1. AlAg7 [#47]: vdW-DF3-opt2 density of electronic states g(E) within roughly 0.2 eV on either side of the Fermi level 0.269 states/eV per atom
2. L10 FeNi [#123], uniaxial strain ∥ [110]: +1.5%: LDA (VWN) density of electronic states g(E) within roughly 0.2 eV on either side of the Fermi level 0.700 states/eV per atom, Fermi velocity averaged over the Fermi surface 4.222 10⁵ m/s, spin polarisation near the Fermi level -23.88 %, maximum atom-resolved spin moment 2.493 μ_B; vs expt.: unstrained FeNi (alloy, Fm-3m): ordered moment 2.6 μB (for Fe, neutron diffuse scattering)
3. Sn2GaFe3 [#191]: TASK (remark: not the ground state) density of electronic states g(E) within roughly 0.2 eV on either side of the Fermi level 0.366 states/eV per atom, spin polarisation near the Fermi level -32.63 %, maximum atom-resolved spin moment 2.554 μ_B
4. Sc2Na2As2O [#139], uniaxial strain ∥ [001]: +1.2%: optB88-vdW density of electronic states g(E) within roughly 0.2 eV on either side of the Fermi level 0.102 states/eV per atom
5. InScSi2 [#164]: r2SCAN density of electronic states g(E) within roughly 0.2 eV on either side of the Fermi level 0.296 states/eV per atom
6. InNiTi6 [#200], pressurized to 1.5 GPa: HSE06 density of electronic states g(E) within roughly 0.2 eV on either side of the Fermi level 0.671 states/eV per atom
7. Hf3P4 [#12]: PBEsol density of electronic states g(E) within roughly 0.2 eV on either side of the Fermi level 0.220 states/eV per atom
8. Ag3ZnLaSi2 [#38]: PBEsol (remark: doubtful: the k-mesh, or the interpolation on it, may be too coarse) density of electronic states g(E) within roughly 0.2 eV on either side of the Fermi level 0.328 states/eV per atom
9. Au2Pd7 [#162]: rMS-RPBEl density of electronic states g(E) within roughly 0.2 eV on either side of the Fermi level 1.505 states/eV per atom
10. ordered AgSbSe0.5S2.5 [#8], pressurized to 3 GPa: PBEsol density of electronic states g(E) within roughly 0.2 eV on either side of the Fermi level 0.487 states/eV per atom
11. Cr2Te3 [#148], same cell size and shape as Ti2Te3: AM05 density of electronic states g(E) within roughly 0.2 eV on either side of the Fermi level 0.314 states/eV per atom, spin polarisation near the Fermi level 79.47 %, maximum atom-resolved spin moment 3.375 μ_B; vs expt.: unstrained Cr2Te3 (trigonal, Cr-deficient NiAs-type, P-31c): ordered moment 2.6 μB (for Cr, neutron diffraction)
12. Zr2WSi2 [P4/mbm]: PBEsol density of electronic states g(E) within roughly 0.2 eV on either side of the Fermi level 0.325 states/eV per atom